First-principles data

At the MS-PBEl level, Fe3GaAl2 (space group P4/mmm) shows a maximum spin magnetic moment on a single atom of 0.888 Bohr magnetons.

At the GGA-PBEsol level, Ru2Rh4CoCu (space group C222) (remark: doubtful) shows a maximum spin magnetic moment on a single atom of 1.190 Bohr magnetons.

Experimentally, Na2Fe2OSe2 (I4/mmm) has an ordered moment of 3 μB (powder, for Fe, 57Fe Mössbauer hyperfine field extrapolated to 0 K). At the DFT-LDA level, Na2Fe2OSe2 (space group I4/mmm) (up-up-down-down spin configuration) shows a maximum spin magnetic moment on a single atom of 2.261 Bohr magnetons.

At the GGA-PBEsol level, Hf3ZrCu4 (space group P4/mmm) (remark: doubtful) shows a maximum spin magnetic moment on a single atom of 0.183 Bohr magnetons.

At the HSE level, RbPrSe2 (space group R-3m) (+2.4% (10-10) biaxial strain) shows a maximum spin magnetic moment on a single atom of 1.913 Bohr magnetons.

According to DFT-LDA, Ag2MnSiS4 (space group I-42m) (FM configuration) has a maximum spin magnetic moment on a single atom of 4.291 Bohr magnetons.

According to SCAN+rVV10, VTi2Pt2S10 (space group P-3m1) (at the lattice parameters of VSn2Pt2S10) has a maximum spin magnetic moment on a single atom of 1.361 Bohr magnetons.

At the r²SCAN+D3(BJ) level, C10H6Br2CuI4N2 (space group P-1) shows a maximum spin magnetic moment on a single atom of 0.537 Bohr magnetons.